Simulation summary

CoCsS₂ [Immm, no. 71] (uniaxially strained by -1.2% along [001]) was studied in HSE06 hybrid DFT, where its cell volume per atom equals 30 A^3/atom.

Within r2SCAN meta-GGA, F₂Pb [P4₂/mnm, no. 136] is found to have a cell volume per atom of 20 A^3/atom. Measurements on F2Pb (Fm-3m) find a volume of 17.38 Å³/atom (diffraction).